According to LDA, the (001) surface of rock-salt ZrC (space group Fm-3m) (9.4 Å film) has an electronic density of states near the Fermi level (within about 0.2 eV) of 0.156 states/eV per atom.

According to PBE, a (100) film of Fe3C (about 8 Å thick, with Co for the outermost Fe) has an electronic density of states near the Fermi level (within about 0.2 eV) of 0.896 states/eV per atom, a degree of spin polarisation around EF of -37.86 % and a largest local magnetic moment (spin contribution) of 2.631 Bohr magnetons.

At the PBE level, the δ′-niobium nitride(101̄0) surface (7.8 Å thick film) shows an electronic density of states near the Fermi level (within about 0.2 eV) of 0.472 states/eV per atom.

According to PBE, platinum palladium silicide (PtPdSi₂) (space group Pmn2₁, orthorhombic) has an electronic density of states near the Fermi level (within about 0.2 eV) of 0.253 states/eV per atom.

According to PBE, the MoSi2-type AlAu₂(110) surface (9.4 Å thick film) has an electronic density of states near the Fermi level (within about 0.2 eV) of 0.249 states/eV per atom.

According to PBE, a sheet of 2H-TaS2 (space group P63/mmc) (1 layer) has an electronic density of states near the Fermi level (within about 0.2 eV) of 0.737 states/eV per atom.

According to PW91, intermetallic Ru₂CuAl (space group Pmn2₁, orthorhombic) has an electronic density of states near the Fermi level (within about 0.2 eV) of 0.936 states/eV per atom.

At the revPBE level, a (11-20) film of Si3C (about 8 Å thick) shows an electronic density of states near the Fermi level (within about 0.2 eV) of 0.284 states/eV per atom.

According to BLYP, the (100) surface of Hf4AuZn (space group C2/m) (22.7 Å film) has an electronic density of states near the Fermi level (within about 0.2 eV) of 1.017 states/eV per atom.

According to revPBE, the fcc ruthenium(111) surface (10.9 Å thick film) has an electronic density of states near the Fermi level (within about 0.2 eV) of 1.246 states/eV per atom.

According to PBEsol, gadolinium nitride (space group Fm3̄m, cubic) has an electronic density of states near the Fermi level (within about 0.2 eV) of 0.059 states/eV per atom, a degree of spin polarisation around EF of 72.30 % and a largest local magnetic moment (spin contribution) of 6.810 Bohr magnetons. When GdN (Fm-3m) is measured, the ordered moment is 7 μB (film, 79.4 nm, for Gd, SQUID saturation magnetisation).

At the r2SCAN level, molybdenum cobalt sulfide (Mo₂CoS₄) (space group C2/m, monoclinic) shows an electronic density of states near the Fermi level (within about 0.2 eV) of 0.380 states/eV per atom.